DFT results

HSE06 run on BaSrPdAg (Amm2, #38), (001) plane strained biaxially by +2%, remaining dimensions unchanged finished: calculated E_gap = 0.0 eV
HSE06 run on InAl5P3N3 (P3m1, #156) finished: calculated E_gap = 0.2 eV
GLLB-SC run on MgCd2Se3 (Cmc2_1, #36) finished: calculated E_gap = 2.6 eV
LDA run on HgSn4Se5 (I4/m) finished: calculated E_gap = 0.0 eV
r2SCAN+rVV10 run on GaTaO4 (C2/m, #12), in the InTaO4 lattice finished: calculated E_gap = 4.0 eV; vs expt.: unstrained GaTaO4 (P2/c): band gap 4.61 eV (powder, diffuse reflectance)
HSE06 run on CuGaSe2 (P-4m2, #115) finished: calculated E_gap = 1.0 eV; vs expt.: CuGaSe2 (I-42d): band gap 1.6 eV
HSE06 run on 3C-SiC (F-43m), +1% biaxial strain in the (110) plane finished: calculated E_gap = 2.1 eV; vs expt.: unstrained SiC (F-43m): band gap 2.3 eV
HSE06 run on HPbSeCl (C2/m, #12), +1.5% equibiaxial strain in (001) finished: calculated E_gap = 2.4 eV